{"compound": "Cl3 P1 Sn1 Zn2", "space_group": "P4/mmm", "method": "PET-MAD-S 1.6 (machine-learned potential)", "volume per atom [Å^3/atom]": 21.9}
{"compound": "Ga7N3As3P", "space_group": "R3m", "method": "DFT-PBE", "volume per atom [Å^3/atom]": 18.0}
{"compound": "ordered SnSe0.5Te0.5", "space_group": "P4/mmm", "system": "+0.75% biaxial strain in the (100) plane", "method": "r²SCAN+rVV10", "volume per atom [Å^3/atom]": 29.6}
{"compound": "indium fluoride", "space_group": "R-3c", "system": "at 5 GPa", "method": "AM05", "volume per atom [Å^3/atom]": 13.1, "observed": "InF3 (R-3c) at ambient pressure: volume 15.19 Å³/atom (diffraction)"}
{"compound": "Hf1 Sb1", "space_group": "Pm-3m", "method": "CHGNet 0.3.0 (machine-learned potential)", "volume per atom [Å^3/atom]": 22.4}
{"compound": "Al1 Ga2 S3 Se3 Tl3", "space_group": "Cm", "method": "rVV10", "volume per atom [Å^3/atom]": 26.9}
{"compound": "stannite Cu2ZnGeSe4", "space_group": "I-42m", "method": "PBEsol+D3(BJ)+U", "volume per atom [Å^3/atom]": 20.5, "observed": "volume 21.73 Å³/atom (diffraction)"}
{"compound": "GeSiO4", "space_group": "P21212", "system": "at 4 GPa", "method": "DFT-PBE", "volume per atom [Å^3/atom]": 8.6}
{"compound": "Ni3Ag3In2", "space_group": "R3m", "system": "at 20 GPa", "method": "DFT-PBEsol", "volume per atom [Å^3/atom]": 13.5}
{"compound": "In3Ag5O4", "space_group": "P2", "method": "DFT-PBE", "volume per atom [Å^3/atom]": 19.8}
{"compound": "F12 Pd1 Pt1 Rb4", "space_group": "R-3m", "system": "-0.8% biaxial strain in the (0001) plane", "method": "rev-vdW-DF2", "volume per atom [Å^3/atom]": 17.3}
{"compound": "Fe1 Mn1 Pt2", "space_group": "I-4m2", "method": "PET-OMat-S (machine-learned potential)", "remark": "not the ground state", "volume per atom [Å^3/atom]": 13.1}
{"compound": "Ag1 Mg1", "space_group": "P3m1", "method": "DFT (LDA)", "volume per atom [Å^3/atom]": 17.8, "observed": "Ag1 Mg1 (Pm-3m): volume 17.64 Å³/atom (diffraction)"}
{"compound": "ordered Ta0.5Nb0.5O2", "space_group": "Cmmm", "method": "DFT-PBE", "volume per atom [Å^3/atom]": 12.2}
{"compound": "Ca1 Mg7 Si4", "space_group": "P-43m", "method": "PET-OMAD-S+D3(BJ) (machine-learned potential)", "volume per atom [Å^3/atom]": 21.2}
{"compound": "Cs1 O7 Pr1 V2", "space_group": "Pmc2_1", "method": "PBE+U", "volume per atom [Å^3/atom]": 14.4}
{"compound": "Ge1 O6 Si2", "space_group": "C222", "system": "-1.5% biaxial strain in the (001) plane", "method": "PET-OMat-S+D3(BJ) (machine-learned potential)", "volume per atom [Å^3/atom]": 14.5}
{"compound": "Cu1 Ga1 S1 Se1", "space_group": "P3m1", "system": "-1% biaxial strain in the (11-20) plane", "method": "PET-OMat-S (machine-learned potential)", "volume per atom [Å^3/atom]": 21.1}
{"compound": "Ga2 In1 P3", "space_group": "Cmc2_1", "system": "+1% uniaxial strain along [100]", "method": "DFT-PBE", "volume per atom [Å^3/atom]": 22.7}
{"compound": "tetragonal SRO", "space_group": "I4/mcm", "method": "DFT-PBEsol", "volume per atom [Å^3/atom]": 11.9, "observed": "SrRuO3 (Pnma): volume 12.08 Å³/atom (diffraction)"}
{"compound": "Cu3 In1 O2", "space_group": "P2", "system": "+1.2% uniaxial strain along [100]", "method": "DFT-PBE", "volume per atom [Å^3/atom]": 16.2}
{"compound": "Ba1 O9 Sr2 Ti3", "space_group": "P-3m1", "system": "-0.5% biaxial strain in the (0001) plane", "method": "DFT-PBEsol", "volume per atom [Å^3/atom]": 12.0}
{"compound": "In1 O6 Pb2 V1", "space_group": "P4/mmm", "method": "DFT-r2SCAN", "volume per atom [Å^3/atom]": 13.1}
{"compound": "Co1 Ru1 Ta1 Ti1", "space_group": "P4mm", "method": "MACE-MPA-0 (machine-learned potential)", "volume per atom [Å^3/atom]": 14.5}